DFT results

CoAgCu [P3m1]; PBEsol; lattice constant a: 2.639 Å; c lattice constant: 6.454 Å; ρ: 9.829 g/cc; average nearest-neighbor distance ⟨dNN⟩: 2.532 Å; shortest Ag–X distance (X in the first shell): 2.639 Å; longest Ag–X distance (X = first-shell neighbor): 2.718 Å
Y2GaSn2As [Amm2]; PBE; lattice constant a: 6.168 Å; b-axis length: 4.415 Å; c lattice constant: 10.67 Å; ρ: 6.402 g/cc; average nearest-neighbor distance ⟨dNN⟩: 2.978 Å; shortest Y–X distance (X in the first shell): 2.935 Å
PtNiSi2 [Pmc2_1]; PBE; lattice constant a: 3.476 Å; b-axis length: 5.860 Å; c lattice constant: 5.408 Å; ρ: 9.345 g/cc; average nearest-neighbor distance ⟨dNN⟩: 2.338 Å; shortest Ni–X distance (X in the first shell): 2.318 Å
MnS2 [Pnnm], (001) in-plane biaxial strain of +4.5%; PBE; lattice constant a: 4.891 Å; b-axis length: 5.813 Å; c lattice constant: 3.217 Å; ρ: 4.322 g/cc; average nearest-neighbor distance ⟨dNN⟩: 2.301 Å; shortest S–X distance (X in the first shell): 2.301 Å; vs experiment: unstrained MnS2 (hauerite, Pa-3): density = 3.5 g/cm³
ordered W0.5Mo0.5Si2 [P2]; PBEsol; lattice constant a: 4.574 Å; b-axis length: 6.590 Å; c lattice constant: 7.931 Å; ρ: 8.171 g/cc; average nearest-neighbor distance ⟨dNN⟩: 2.555 Å; lattice angle β of the conventional cell: 90.02 degrees
ErGa3 [Pm-3m], at 10 GPa; PBEsol; lattice constant a: 4.016 Å; ρ: 9.652 g/cc; average nearest-neighbor distance ⟨dNN⟩: 2.840 Å; shortest Ga–X distance (X in the first shell): 2.840 Å; longest Ga–X distance (X = first-shell neighbor): 2.840 Å; relative volume change: -10.28 %; vs experiment: ErGa3 (Pm-3m) at ambient pressure: a = 4.211 Å (diffraction)
Hf2ZrSe5Te [Cm]; PBE+D3(BJ); lattice constant a: 14.00 Å; b-axis length: 3.744 Å; c lattice constant: 8.986 Å; ρ: 7.123 g/cc; average nearest-neighbor distance ⟨dNN⟩: 2.679 Å; lattice angle β of the conventional cell: 106.1 degrees
Ba3WS6 [Fm-3m]; PBE; lattice constant a: 10.54 Å; ρ: 4.468 g/cc; average nearest-neighbor distance ⟨dNN⟩: 2.699 Å
InGa2AlO6 [R3]; PBEsol; lattice constant a: 5.088 Å; c lattice constant: 13.48 Å; ρ: 6.218 g/cc; average nearest-neighbor distance ⟨dNN⟩: 1.935 Å; shortest O–X distance (X in the first shell): 1.898 Å; longest O–X distance (X = first-shell neighbor): 2.273 Å
In4P2AsSb [R3m]; PBE; lattice constant a: 4.370 Å; c lattice constant: 42.99 Å; ρ: 5.030 g/cc; average nearest-neighbor distance ⟨dNN⟩: 2.633 Å
Ti3B2Si [P6_3/mmc], (0001) in-plane biaxial strain of -1.6%; PBE; lattice constant a: 3.097 Å; c lattice constant: 18.66 Å; ρ: 4.142 g/cc; average nearest-neighbor distance ⟨dNN⟩: 2.288 Å; shortest Si–X distance (X in the first shell): 2.707 Å; longest Si–X distance (X = first-shell neighbor): 2.707 Å
La2CNIBr, ultrathin sheet; PBEsol; lattice constant a: 3.997 Å; b-axis length: 7.479 Å; average nearest-neighbor distance ⟨dNN⟩: 2.279 Å; vertical height h between the lowest and highest atoms: 6.934 Å
rocksalt ZrN; PBEsol; lattice constant a: 4.554 Å; ρ: 7.399 g/cc; average nearest-neighbor distance ⟨dNN⟩: 2.277 Å; vs experiment: a = 4.61 Å (rock salt), density = 7.32 g/cm³ (theoretical density)
Li2TaNbO6 [R3], -2% biaxial strain in the (0001) plane; PBEsol; lattice constant a: 5.035 Å; c lattice constant: 13.97 Å; ρ: 6.233 g/cc; average nearest-neighbor distance ⟨dNN⟩: 1.916 Å; shortest Li–X distance (X in the first shell): 1.984 Å; longest Li–X distance (X = first-shell neighbor): 2.241 Å
ordered CsCl0.5Br0.5 [P4/mmm]; PBE; lattice constant a: 4.297 Å; c lattice constant: 8.610 Å; ρ: 3.981 g/cc; average nearest-neighbor distance ⟨dNN⟩: 3.704 Å
CuGaSe2 [P6_3/mmc], (0001) in-plane biaxial strain of +3%; PBEsol; lattice constant a: 3.903 Å; c lattice constant: 14.33 Å; ρ: 5.118 g/cc; average nearest-neighbor distance ⟨dNN⟩: 2.338 Å; shortest Ga–X distance (X in the first shell): 2.621 Å; longest Ga–X distance (X = first-shell neighbor): 2.621 Å; vs experiment: unstrained CuGaSe2 (chalcopyrite, I-42d): density = 5.56 g/cm³